tetragonal GeS2 [I-42d], +3% axial strain in the [001] direction by DFT-r2SCAN -> atomic volume 24.1 Å³/atom; vs experiment: unstrained GeS2 (I-42d): volume = 22.88 Å³/atom (diffraction)
triclinic Pt7Ni4 intermetallic [P-1] by DFT-r2SCAN -> atomic volume 13.9 Å³/atom
2H delafossite AlAgO2, +2.4% biaxial strain parallel to (11-20) by DFT-PBEsol -> atomic volume 11.4 Å³/atom; vs experiment: unstrained AlAgO2 (P63/mmc): volume = 11.09 Å³/atom (diffraction)
rhombohedral Sn5Ge2C3 [R3m] by DFT (LDA) -> atomic volume 20.4 Å³/atom
α-N [Pa-3], at 2 GPa by DFT (LDA) -> atomic volume 13.8 Å³/atom
tetragonal titanium indium carbide Ti8InC4 [I4/m] by DFT-PBEsol -> atomic volume 13.4 Å³/atom
monoclinic AlIn4N3As2 [Cm] by DFT-HSE06 -> atomic volume 18.4 Å³/atom
rhombohedral double perovskite TaBiBa2O6 by PET-OMat-S (machine-learned potential) -> atomic volume 16.2 Å³/atom
monoclinic copper silicide Cu5Si [C2/m] by vdW-DF2 -> atomic volume 13.3 Å³/atom
orthorhombic GeBi2S2Te2 [Pmm2], pressure: 0.5 GPa by DFT-HSE06 -> atomic volume 30.7 Å³/atom
Ta2NbC3 [I4/mmm] by DFT-r2SCAN -> atomic volume 11.2 Å³/atom
tetragonal potassium strontium phosphide KSrP [P4/nmm] by DFT-HSE06 -> atomic volume 36.0 Å³/atom